First-principles data

crystal & symmetry & case & experimental value & method & result \\
\hline
L12 Ni3Ge & - & +1.6% [111] uniaxial strain & - & MACE-MPA-0 (machine-learned potential) & strain energy 2.365 meV per atom; uniaxial stress (+ tensile, − compressive) 4.108 GPa \\
wurtzite ZnS & P63mc & - & volume = 19.81 Å³/atom (diffraction) & LDA & atomic volume 18.7 Å³ per atom \\
AgNCO & R3m & on the lattice of NaNCO & - & HSE06@PBE & calculated lowest direct bandgap 3.309 eV \\
tetragonal Ta3HfC4 & P4/mmm & - & - & PBEsol & B0 320 GPa \\